formula & symmetry & theory & remark & K_0 [GPa] & experiment \\
\hline
ordered CuTlS0.5Te1.5 & C2 & MACE-MPA-0 (machine-learned potential) & - & 39 & - \\
VW3 & P4/mmm & MACE-MPA-0 (machine-learned potential) & - & 340 & - \\
RuIrAu2 & I-4m2 & LDA & - & 272 & - \\
ZnSnBr6 & R-3 & PET-MAD-S 1.6+D3(BJ) (machine-learned potential) & - & 33 & - \\
Cs6B2SO5 & Pm & MACE-MPA-0 (machine-learned potential) & - & 10 & - \\
SrAlB2O6 & R-3 & GGA-PBEsol & - & 105 & - \\
V2CO & P4/mmm & MACE-MPA-0 (machine-learned potential) & not the ground state & 147 & - \\
V4AlMo3 & Fmmm & SevenNet-0 (machine-learned potential) & - & 194 & - \\
Mg4SO3 & Amm2 & HSE & - & 91 & - \\
CdNbAu2 & P4/mmm & GGA-PBEsol & - & 148 & - \\
NbMoCo6 & P4/mmm & MACE-MPA-0 (machine-learned potential) & - & 206 & - \\
TaIrNi & Imm2 & SevenNet-0 (machine-learned potential) & doubtful: it relaxed to a cell whose proportions differ from the given one's by over 8% & 210 & - \\
scheelite-type YVO4 & - & GGA-PBEsol & - & 154 & bulk modulus 138 GPa (powder, high-pressure XRD) \\
Zr2TiRh9 & P-3m1 & PET-OMAD-S (machine-learned potential) & - & 219 & - \\
Ag2CdSiS3Se & Cm & MACE-MPA-0 (machine-learned potential) & - & 50 & - \\
CaPdCuZn & R3m & GGA-PBEsol & - & 57 & - \\
Co2SbAsTe2 & P21 & GGA-PBEsol & - & 119 & - \\
SnGe4Si7 & P3m1 & GFN1-xTB (tight binding) & - & 76 & - \\
TaNb2W3 & Amm2 & PET-OMAD-S (machine-learned potential) & - & 218 & - \\
PtPdCo3Ni & R3m & PET-OMat-S (machine-learned potential) & - & 177 & - \\
ordered Zr0.25Ti0.75S2 & P1 & PET-OMAD-S (machine-learned potential) & - & 82 & - \\
Sc2InYN4 & C2/m & GGA-PBEsol & - & 190 & - \\
CdScSe2 & R-3m & GGA-PBEsol & - & 57 & - \\
NbSb4 & C2/c & GGA-PBEsol & - & 69 & - \\